DFT results

rock-salt vanadium(IV) carbide (Fm3̄m, #225), at 5 GPa by optB88-vdW -> calculated E_gap 0.00 eV; vs measured: VC (NaCl type, Fm-3m) at ambient pressure: band gap 0 eV (a metal, no gap)
zinc-blende SiGe, +0.75% biaxial strain in the (001) plane by PBE -> energy relative to the unstrained structure 1.105 meV/atom, mean in-plane stress (negative in compression) 1.058 GPa
NiS (P42/mmc) by PBE -> average volume per atom 16.0 Å³/atom; vs measured: NiS (R3m): volume 13.96 Å³/atom (diffraction)
Rh₂ScY₄Mg (R3̄m, #166) by PET-OMat-S (machine-learned potential) -> shear modulus (VRH average) 16.20 GPa, modulus of elasticity (Hill average) 44.70 GPa, elastic stiffness c11 87.91 GPa, elastic stiffness c12 57.93 GPa, elastic stiffness c13 52.05 GPa, elastic stiffness c33 67.74 GPa